Cu5Si (copper silicide) (P-62m) was studied in SevenNet-l3i5 (machine-learned potential), where its formation energy per atom equals -0.06 eV/atom. FrGaO2 (francium gallium oxide) (I-42d) ((001)-plane biaxial strain: -1.2%) was studied in r2SCAN, where its computed VBM–CBM gap equals 3.61 eV. the Ni-Ga-Sn compound Ni2Ga2Sn (P-3m1) was studied in PBEsol+DMFT, where its maximum PM-phase persistent d-shell moment equals 0.020 Bohr magnetons, its largest instantaneous d-electron local moment equals 0.953 Bohr magnetons and its quasiparticle mass enhancement 1/Z equals 1.123. Rh2Ti2AsP (P-4m2) was studied in optB88-vdW (remark: doubtful), where its electron effective mass m* equals 0.62 m0. CdNaClBr2 (P21/m) was studied in r²SCAN+D3(BJ)-ATM, where its formation energy per atom equals -1.57 eV/atom. Be2SrPAs (I4mm) was studied in r2SCAN, where its electron effective mass m* equals 0.57 m0. RbKAsOF5 (Imm2) was studied in DSH, where its computed VBM–CBM gap equals 9.34 eV. Within PBEsol+D3(BJ), BiNO2F6 (Cmmm) (at 3 GPa) is found to have a volume of 12.5 Å³/atom. CdSbS2Br (C2/m) was studied in AM05, where its volume equals 24.5 Å³/atom. In the lab, CdSbS2Br (C2/m) shows a volume of 24.56 Å³/atom (293 K, diffraction). AlRbGeBr6 (P312) was studied in LAK, where its computed min. direct gap equals 3.905 eV. RuMgGe2O6 (C2/m) was studied in PBEsol (remark: without LO-TO splitting), where its highest optical phonon frequency at Γ equals 708 cm^-1. InS (indium sulfide) (R3m) was studied in HSEsol, where its computed min. direct gap equals 1.565 eV. In the lab, InS (β, orthorhombic) shows a smallest direct gap of 2.58 eV.